DFT (PBEsol) run on trigonal NbW₃Ru₂C₃ (#156) finished: elastic constant C33 = 456.9 GPa, elastic constant C44 = 65.02 GPa, Poisson's ratio (Hill) = 0.376, longitudinal sound speed in the polycrystalline material = 5.449 km/s, shear sound speed (polycrystalline) = 2.427 km/s, ΘD (elastic) = 352.9 K
DFT (PBEsol) run on tetragonal ordered Mg₀.₅Cd₀.₅S (#115) finished: heat of formation = -1.02 eV atom⁻¹
WC run on Heusler MnPd₂In, (001) in-plane biaxial strain of +1.5%, no out-of-plane cell relaxation finished: D(E) averaged from about 0.2 eV below to about 0.2 eV above EF = 0.489 states/eV per atom, average Fermi velocity = 7.048 10⁵ m/s, spin polarization around the Fermi energy = -21.79 %, largest local spin magnetic moment μ_spin = 4.015 μ_B; vs measured: unstrained MnPd2In (Fm-3m): ordered moment 4.3 μB (powder, for Mn, neutron diffraction)
rev-vdW-DF2 run on rhombohedral InCuSe₂ (#166), at the lattice parameters of YCuSe₂ (remark: doubtful: the pseudopotential, basis or grid may have caused an error) finished: frequency of the lowest Γ-point optical mode (negative values denote imaginary frequencies) = 87.83 cm-1